Simulation summary

Ca5(BO3)3Cl [C222_1]
functional: PBE0
calculated band gap: 6.6 eV

ordered BeSiAs0.5P1.5 [C2]
functional: hybrid DFT (HSE06)
calculated band gap: 1.7 eV

Mg2CoIr5B2 [P4/mbm]
functional: DFT (r2SCAN)
calculated band gap: 0.0 eV

Ti2SnO6 [C2/m]
functional: hybrid DFT (HSE06)
calculated band gap: 4.0 eV

FeCoSi [Pnma]
functional: DFT (r2SCAN)
calculated band gap: 0.0 eV

Li2SrP2 [I4/mmm]
functional: LAK
calculated band gap: 0.6 eV

Sb3Te2Se [P-3m1]
functional: rev-vdW-DF2
calculated band gap: 0.0 eV

sodium orthoplumbate [P-1]
functional: hybrid DFT (HSE06)
calculated band gap: 2.8 eV

La2MoO6 [I-42m]
functional: PBE0
calculated band gap: 5.9 eV
experiment: band gap 3.65 eV (powder, absorption edge from reflection spectrum)

Al2SbP [P-4m2]
functional: hybrid DFT (HSE06)
calculated band gap: 1.2 eV

Cu2InSe2S [Cmc21]
functional: DFT (r2SCAN)
calculated band gap: 0.0 eV

ordered AlSb0.5As0.5 [P-4m2]
functional: hybrid DFT (HSE06)
calculated band gap: 1.3 eV

CaCuSF [P4/nmm]
functional: hybrid DFT (HSE06)
calculated band gap: 3.0 eV

thortveitite-type scandium pyrogermanate [C2/m]
functional: DD-RSH-CAM with spin-orbit coupling
calculated band gap: 8.0 eV

dolomite calcium magnesium carbonate [R-3]
functional: hybrid DFT (HSE06)
calculated band gap: 7.2 eV

BaSrNBr [R3m]
functional: hybrid DFT (HSE06)
calculated band gap: 2.5 eV